In5Ga2Sb7 (R3m) by SG4 → elastic constant C44 18.75 GPa, Poisson's ratio (Hill average) 0.301, Vickers hardness (empirical estimate) 3.107 GPa, longitudinal speed of sound in a polycrystal 3.572 km/s, transverse speed of sound in a polycrystal 1.907 km/s, elastic Debye temperature 198.1 K
MnCoGe (P63/mmc), -1.5% uniaxial strain along [11-20] by SOGGA → density of states within about 0.2 eV of the Fermi level 0.799 states/eV per atom, spin polarisation near the Fermi level -11.75 %, largest spin moment on one atom 2.474 μB [measured: MnCoGe (hexagonal Ni2In-type, P63/mmc): ordered moment = 2.4 μB (for Mn, NMR)]